Simulation summary

When ScTaC$_2$ [P6$_3$/mmc] (-1% isotropic strain within the (11-20) plane) is calculated with PBE, the lattice constant a is 3.207 Å, the lattice constant c is 10.34 Å, the density is 8.935 g/cm³, the mean distance to the nearest neighbour is 2.236 Å, the shortest distance from Sc to its first shell of neighbours is 2.292 Å and the longest distance from Sc to its first shell of neighbours is 2.308 Å.

We ran r2SCAN on SrCaAsCl [Pmmm] and found that its hole mass (harmonic mean over directions) is 0.203 m_e.

We ran PET-OMAD-S (machine-learned potential) on LiMg4As3 [P-6m2] and found that its volume is 21.2 Å³ per atom.

We ran PBEsol+SOC on SnSi$_2$ [Fm-3m] (remark: doubtful: it includes the strain energy of another functional's geometry) and found that its energy relative to the C2/m structure is 587.4 meV/atom.

When a sheet of WS$_2$ (-0.75% in-plane biaxial strain) is calculated with MACE-MPA-0 (machine-learned potential), the lowest optical phonon at the zone centre (negative if imaginary) is 265.7 cm⁻¹.

When In2GaAs3 [Imm2] is calculated with PBEsol, the elastic Debye temperature is 263.1 K.

We ran PBE+D3(BJ) on Mo3WS8 [Pmm2] (-0.8% biaxial strain in the (010) plane) and found that its volume is 17.1 Å³ per atom.

When In$_3$AlSb$_2$As$_2$ [C2] is calculated with PBEsol, the shear modulus (Hill average) is 25.19 GPa, the Young's modulus (Hill average) is 64.93 GPa, the Poisson's ratio (Hill average) is 0.289, the Vickers hardness (empirical estimate) is 3.803 GPa, the longitudinal speed of sound in a polycrystal is 3.990 km/s and the transverse speed of sound in a polycrystal is 2.174 km/s.

When PbSiBi$_2$ [P3m1] is calculated with PBEsol, the mean Fermi velocity is 6.932 10⁵ m/s.

We ran MACE-MPA-0 (machine-learned potential) on T2-V$_5$B$_2$Si (uniaxial strain ε = +1% along [110]) and found that its energy relative to the unstrained cell is 1.167 meV/atom and its uniaxial stress, positive in tension is 3.301 GPa.

We ran PBEsol+D3(BJ) on InGa$_2$PBi$_2$ [I-4m2] and found that its density of states within about 0.2 eV of the Fermi level is 0.146 states/eV per atom.

When Be$_2$C [Fm-3m] (ε$_{biax}$ = +2.4% in the (110) plane, all other strains zero) is calculated with PBEsol, the computed smallest direct gap is 3.648 eV.

When In2Ga2P3Sb [Amm2] is calculated with PBEsol (remark: doubtful), the elastic Debye temperature is 298.3 K.

We ran PBE on YInN$_2$ [P4/mmm] (uniaxial strain ε = +1% along [110]) and found that its lattice constant a is 3.417 Å, its lattice constant c is 4.801 Å, its density is 6.863 g/cm³, its mean distance to the nearest neighbour is 2.401 Å, its shortest distance from Y to its first shell of neighbours is 2.401 Å and its longest distance from Y to its first shell of neighbours is 2.431 Å.

We ran PET-OMat-S (machine-learned potential) on Al3PAs2 [Imm2] (remark: without LO-TO splitting) and found that its highest zone-center phonon is 409 cm⁻¹.

When WPb$_2$ [P6$_2$22] (-1% isotropic strain within the (0001) plane) is calculated with PBEsol, the volume is 21.4 Å³ per atom.

When Ca$_2$ZrTiO$_6$ [Fm-3m] is calculated with PBEsol, the formation energy is -3.22 eV per atom.

We ran GFN1-xTB (tight binding) on InGa$_2$N$_3$ [P3m1] (ε$_{biax}$ = +3% in the (0001) plane, all other strains zero) and found that its energy relative to the unstrained cell is 15.35 meV/atom and its mean in-plane stress, positive in tension is 5.423 GPa.

When NaLaZr$_2$O$_6$ [Imm2] is calculated with r2SCAN+D3(BJ)-ATM, the formation energy is -3.49 eV per atom.

When GaInN2 [R-3m] is calculated with PBEsol, the volume is 11.0 Å³ per atom.

We ran r2SCAN on HoOs2Sn2 [I4/mmm] (at 1 GPa) and found that its magnetic moment is 0.77 μB per atom.

We ran rev-vdW-DF2 on P-Cu$_2$WS$_4$ (-1.5% isotropic strain within the (001) plane) and found that its energy relative to the unstrained cell is 4.153 meV/atom and its mean in-plane stress, positive in tension is -1.869 GPa.

When CrSb2 [Pnnm] is calculated with revPBE, the density of states within about 0.2 eV of the Fermi level is 0.541 states/eV per atom, the spin polarisation near the Fermi level is -89.83 % and the largest spin moment on one atom is 2.065 μB. Measurements on it find an ordered moment of 1.9 μB (orthorhombic marcasite, for Cr, neutron diffraction).

When fluoroperovskite CsCaF$_3$ is calculated with LDA, the computed band gap is 6.92 eV.